Computed values

Within DFT-PBEsol, Ag2GeHgS4 (I-42m) (remark: doubtful: the gap is so narrow that the bands may be crossed or inverted) is found to have a theoretical E_g of 0.09 eV. HgI2O2Pb2 (C2/m) was studied in B3LYP, where its theoretical E_g equals 3.05 eV. wurtzite aluminium antimonide (P6_3mc) was studied in r²SCAN+D3(BJ), where its theoretical E_g equals 1.41 eV. Experiment gives AlSb (cubic, F-43m) a band gap of 1.62 eV (298 K). Within hybrid DFT (HSE06), CsRbIn2Br6 (cesium rubidium indium bromide) (Cm) is found to have a theoretical E_g of 3.64 eV. sodium aurate (C2/m) was studied in DFT-PBEsol, where its theoretical E_g equals 1.17 eV. Within evGW0@r²SCAN, Be2Hg2STe3 (Pmm2) (-1% biaxial strain in the (001) plane) is found to have a theoretical E_g of 1.10 eV. Within DD-r²SCANH, strontium monoaluminate (C2) (under biaxial strain of +0.75% in the (010) plane) is found to have a theoretical E_g of 7.91 eV. Experimentally, unstrained SrAl2O4 (P21) has an optical gap of 6.5 eV (onset of fundamental absorption in VUV spectra). As3In8PSb4 (R3m) was studied in DFT-PBEsol, where its theoretical E_g equals 0.00 eV.